Simulation summary

formula & space group & theory & remark & result & experiment \\
\hline
tetragonal Fe₄Co₅Ge₃O₁₆ & P-4m2, no. 115 & DFT (r2SCAN) & - & formation enthalpy -1.49 eV per atom & - \\
LiYMo2O8 & I-4 & DFT (r2SCAN) & - & formation enthalpy -2.61 eV per atom & - \\
orthorhombic CrRb₂Br₂Cl₂ & Cmce, no. 64 & r2SCAN+rVV10 fit to orders, mean field & - & mean-field Curie temperature from energy mapping 473 K & - \\
monoclinic ZrBeN₂ & P2₁/c, no. 14 & DFT (PBE) & - & ρ 4.57 g/cc; cohesion energy 6.36 eV per atom & - \\
Lu2Os3Be & P63/mmc & DFT (r2SCAN) & - & ρ 15.69 g/cc; E_hull (compound itself excluded from the hull) 30 meV atom⁻¹; cohesion energy 6.48 eV per atom; density of states at the Fermi level 0.65 per eV per atom & - \\
rhombohedral CrCo₃Li₄O₈ & R-3m, no. 166 & r2SCAN+U & - & volume 8.2 Å3/atom & - \\
monoclinic Fe₄SiO₉PF & C2, no. 5 & r2SCAN+U & - & maximum altermagnetic spin splitting 0.31 eV; mean altermagnetic band splitting 0.114 eV; energy gain of the most stable altermagnetic configuration over the lowest non-altermagnetic one 6.7 meV per magnetic atom & - \\
orthorhombic Nb₃CeO₉ & Pmmm, no. 47 & DFT (r2SCAN) & the magnetic order is undecided & maximum local magnetic moment 0.89 μB; saturation magnetisation μ_0M_s 0.00 T; spin polarization ratio at the Fermi energy (absolute value) 0.0 %; magnetic energy difference ΔE = E_other − E_FM (lowest-energy other order) -3 meV per magnetic atom & - \\
monoclinic Bi₃Sr₃K₄Se₁₀ & C2/m, no. 12 & the learned potential PET-MAD, at its own relaxed structure and not DFT's & - & MLIP-relaxed volume 31.13 Å3/atom; formation energy E_f from a purely MLIP-based relaxation -1.354 eV per atom; energy above hull after MLIP-only relaxation 39 meV atom⁻¹ & - \\
tetragonal Ta₄SiB & P4/mcc, no. 124 & DFT (r2SCAN) & - & net spin moment 0.00 μB per atom & - \\
tetragonal BaLi₂GeS₄ & I-42m, no. 121 & DFT (r2SCAN) & - & volume 22.6 Å3/atom & - \\
hexagonal VS & P6₃/mmc, no. 194 & r2SCAN+rVV10 & - & formation enthalpy -1.34 eV per atom & formation enthalpy = -188 kJ/mol, or -0.974 eV/atom (B8, 298 K) \\
monoclinic Mg₂BN₂Br & C2/c, no. 15 & DFT (r2SCAN) & - & formation enthalpy -1.27 eV per atom & - \\
cubic NbK₃Se₄ & I-43m, no. 217 & r2SCAN+rVV10 & - & formation enthalpy -1.29 eV per atom & - \\
trigonal ZnLi₇Si & P3m1, no. 156 & DFT (PBE) & - & net spin moment 0.00 μB per atom & - \\
hexagonal SrNiO3 & P63/mmc & DFT (r2SCAN) & - & ρ 5.44 g/cc; E_hull (compound itself excluded from the hull) 17 meV atom⁻¹; cohesion energy 4.93 eV per atom & - \\
PrAsOS2 & P21/c & DFT (PBE) & - & ρ 4.27 g/cc; E_hull (compound itself excluded from the hull) -15 meV atom⁻¹ & - \\
orthorhombic OsLiO₃ & Pnma, no. 62 & DFT (r2SCAN) & - & ρ 8.36 g/cc; E_hull (compound itself excluded from the hull) 15 meV atom⁻¹; cohesion energy 5.15 eV per atom & - \\
orthorhombic MnO₃H₂ & Ama2, no. 40 & r2SCAN+U & - & net spin moment 0.00 μB per atom & - \\
IrS2 & Pnma & DFT (r2SCAN) & - & formation enthalpy -0.43 eV per atom & IrS2 (orthorhombic, Pnma): formation enthalpy = -133.1 kJ/mol (298 K) \\
beta-TaON & P2₁/c, no. 14 & hybrid DFT (HSE06) & - & calculated direct gap E_g^dir 3.37 eV & smallest direct gap = 2.67 eV (powder, optical) \\
tetragonal Co₂SrKO₄ & I-4, no. 82 & r2SCAN+U & - & maximum local magnetic moment 2.81 μB; saturation magnetisation μ_0M_s 0.10 T; magnetic energy difference ΔE = E_other − E_FM (lowest-energy other order) -107 meV per magnetic atom & - \\
monoclinic NbSeBr₃ & P2/c, no. 13 & r2SCAN+D4 & - & formation enthalpy -1.00 eV per atom & - \\
trigonal ZrCs₂F₆ & P-3m1, no. 164 & DFT (PBE) & - & formation enthalpy -3.42 eV per atom & - \\
rhombohedral TcMnBa₂O₆ & R3m, no. 160 & r2SCAN+U & - & formation enthalpy -2.52 eV per atom & - \\
orthorhombic Mn₂MoO₅B & Pbam, no. 55 & r2SCAN+U & - & net spin moment 0.00 μB per atom & - \\
cubic AuAgF₆ & Ia-3, no. 206 & hybrid DFT (HSE06) & - & calculated electronic band gap 1.90 eV & - \\
PtZrSe2S2 & P-3m1 & r2SCAN+rVV10 & - & volume 22.4 Å3/atom & - \\
BaPbBr4 & P-1 & r2SCAN+rVV10 & - & ρ 5.31 g/cc; E_hull (compound itself excluded from the hull) 36 meV atom⁻¹; cohesion energy 3.65 eV per atom & - \\
orthorhombic MnTaSi & Pnma, no. 62 & DFT (r2SCAN) & - & bulk elastic modulus 211 GPa & - \\
rhombohedral Hg₃Tl₂S₄ & R3m, no. 160 & DFT (PBEsol) & - & calculated electronic band gap 0.21 eV & Hg3Tl2S4 (C2/c): optical gap = 2.05 eV (at an unstated temperature) \\
monoclinic HgLa₂O₄ & C2/m, no. 12 & DFT (r2SCAN) & - & volume 17.7 Å3/atom & - \\